First-principles data

## SiGe3C4 (space group P-43m), +2% uniaxial strain along [001], other dimensions held
PBEsol results
static dielectric constant ε_0: 11.1

## ScAl2N3 (space group P63mc)
PBEsol results
static dielectric constant ε_0: 10.8

## CaCrO4 (space group I41/amd)
PBE results
static dielectric constant ε_0: 9.0

## rosiaite-type PbSb2O6, +2.4% biaxial (10-10) strain at constant perpendicular cell length
r2SCAN results
static dielectric constant ε_0: 23.5

## BaPbTi2O6 (space group Pmm2)
PBE results
static dielectric constant ε_0: 43.7

## MgZnO2 (space group R3m), under 6 GPa
PBE results
static dielectric constant ε_0: 7.2

## MgS (space group P63mc), -2.25% biaxial strain in the (11-20) plane
r²SCAN+D3(BJ)-ATM results
static dielectric constant ε_0: 6.2
experimental value: unstrained MgS (rock salt, Fm-3m): static permittivity 11

## Mg2SSe (space group P-4m2), uniaxially strained by +1% along [110], zero transverse strain
PBEsol results
static dielectric constant ε_0: 7.0

## ZnHfO3 (space group R3c)
PBEsol results
static dielectric constant ε_0: 27.5

## Sc2InN3 (space group P-3m1), biaxially strained by -2% in the (10-10) plane
PBEsol results
static dielectric constant ε_0: 41.3

## ScGaN2 (space group R3m)
PBE results
static dielectric constant ε_0: 12.7

## Al4P3As (space group Amm2), on the lattice of Ga4P3As
r2SCAN results
static dielectric constant ε_0: 9.6

## AlGa3N4 (space group P-43m)
PBEsol results
static dielectric constant ε_0: 9.9

## BaC2 (space group I4/mmm), using the SrC2 cell parameters
PBE results
static dielectric constant ε_0: 9.6

## rock-salt NaCl
PBEsol results
static dielectric constant ε_0: 5.8
experimental value: static permittivity 5.62 (static)

## ferroelectric LiTaO3 (space group R3c), +2.4% biaxial (0001) strain at constant perpendicular cell length
PBE results
static dielectric constant ε_0: 51.7
experimental value: unstrained LiTaO3 (R3c): static permittivity 42 (single crystal, for X112°-Y SAW cut)

## LuYO3 (space group P3m1)
PBE results
static dielectric constant ε_0: 21.3

## GaAl5P6 (space group Pmm2), using the GaAl5As6 cell parameters
PBEsol results
static dielectric constant ε_0: 12.0

## GeSiS2Se2 (space group C2), +1% uniaxial deformation along [001]
LDA results
static dielectric constant ε_0: 9.9

## Sr2HfSnO6 (space group I4/m)
PBE results
static dielectric constant ε_0: 26.1

## zinc-blende ZnS (space group F-43m), +3.6% shear strain between [001] and [110]
PBEsol results
static dielectric constant ε_0: 9.0
experimental value: unstrained ZnS (cubic, F-43m): static permittivity 8.32

## InScAl2N4 (space group P3m1), under 3 GPa
r2SCAN results
static dielectric constant ε_0: 10.2

## InGaAl2N4 (space group I-4), +1.2% uniaxial deformation along [100]
r²SCAN+D3(BJ)-ATM results
static dielectric constant ε_0: 9.5

## B1 LiF, +1.6% uniaxial deformation along [001]
LDA results
static dielectric constant ε_0: 8.2
experimental value: unstrained LiF (NaCl structure, Fm-3m): static permittivity 9.3 (single crystal, 298 K)

## LuNbO4 (space group I41/amd)
PBEsol results
static dielectric constant ε_0: 16.2
experimental value: LuNbO4 (C2/c): static permittivity 17.4 (ceramic, microwave frequency (GHz))

## ScCu2GaO4 (space group P-3m1)
PBEsol results
static dielectric constant ε_0: 12.0

## SnZrO3 (space group R3m)
PBE+D3(BJ)-ATM results
static dielectric constant ε_0: 26.8

## zinc-blende AgI, biaxially strained by +3% in the (001) plane
PBE results
remark: doubtful
static dielectric constant ε_0: 7.7
experimental value: unstrained AgI (zinc blende, F-43m): static permittivity 7

## GeSi3O8 (space group Immm), biaxially strained by -0.75% in the (001) plane
PBEsol results
static dielectric constant ε_0: 11.5

## rutile GeO2 (space group P42/mnm), +1% biaxial strain in the (001) plane
PBE results
remark: doubtful
static dielectric constant ε_0: 16.5
experimental value: unstrained GeO2 (P42/mnm): static permittivity 14.5 (single crystal, in the basal plane, infrared reflectance)

## α-B (space group R-3m), -1.5% uniaxial strain along [1-100]
PBEsol results
static dielectric constant ε_0: 9.7
experimental value: unstrained B (β-B, R-3m): static permittivity 13 (at 0.5 MHz)

## In2GaAl2P5 (space group R3m)
r2SCAN results
static dielectric constant ε_0: 11.1